First-principles data

Crystal & Space group & Case & Theory & Remark & Result & expt. \\
\hline
2H-LaBr2 & P63/mmc & - & LDA & - & density of electronic states g(E) within roughly 0.2 eV on either side of the Fermi level 1.423 states/eV per atom & - \\
Al4As3P & P-43m & - & GFN1-xTB (tight binding) & - & average volume per atom 21.5 Å³/atom & - \\
WSeTe & P-6m2 & neutral tellurium vacancy defect, cell size N_atoms = 24 & HSE06@PBE & - & calculated largest energy gap near the Fermi level 0.708 eV; calculated energy of the lowest unoccupied state relative to the highest occupied state 0.708 eV & - \\
Sn2Ge3SiN8 & C2/m & - & PBEsol & - & unit-cell edge length a 10.30 Å; length of lattice vector b 5.998 Å; lattice constant c 5.957 Å & - \\
ferroelectric LiNbO3 & R3c & neutral oxygen self-interstitial, 40-atom supercell, referenced to the pure elements & MACE-MPA-0 (machine-learned potential) & - & formation enthalpy 1.45 eV & - \\
NiFePdCo & P31m & - & PBE & - & average volume per atom 12.4 Å³/atom & - \\
LaLuO3 & P3m1 & Hf substituting for Lu, 1 in 6 & PBE & doubtful & energy of substitution 1.84 eV & - \\
BaGa2H2 & P-3m1 & carbon atom occupying a hydrogen lattice site, 1/12 substitution & PBE & - & energy of substitution 4.44 eV & - \\
CdCl2 & R-3m & 2D sheet, 2L & PBE & - & electron affinity χ 4.24 eV & - \\
TaS2 & - & antimony atom occupying a tantalum lattice site in a sheet, 1/12 substitution & PBEsol & - & WF 5.30 eV & - \\
ordered ScIn0.5Ga0.5O3 & P-3m1 & - & PBEsol & - & static relative permittivity 26.0 & - \\
Ga2S2Te & I41md & - & PBEsol & - & calculated largest energy gap near the Fermi level 2.041 eV; calculated energy of the lowest unoccupied state relative to the highest occupied state 2.041 eV & - \\
Mg3ZnO4 & Cmmm & Sb substituting for Mg (site 1 of 2), under -1% of biaxial strain in the (001) plane ({110} on the underlying cubic axes), 8.33% Sb & PBEsol & - & unit-cell edge length a 5.911 Å; length of lattice vector b 8.366 Å; lattice constant c 3.141 Å; average of the 6 shortest interatomic distances from the doping site 2.296 Å; ΔV/V (per-atom volumes) 4.385 % & - \\
BaN2 & C2/c & (010) facet, 4.4 Å thick film & PBEsol & - & WF 1.78 eV & - \\
α-cristobalite-like CO2 & P41212 & (001) surface, 7.0 Å film & HSE06 & - & electron affinity χ 3.04 eV & - \\
2H-MoTe2 & P63/mmc & - & PBEsol & - & calculated direct gap E_g,dir 0.998 eV & smallest direct gap 1.03 eV (room-temperature photoluminescence) \\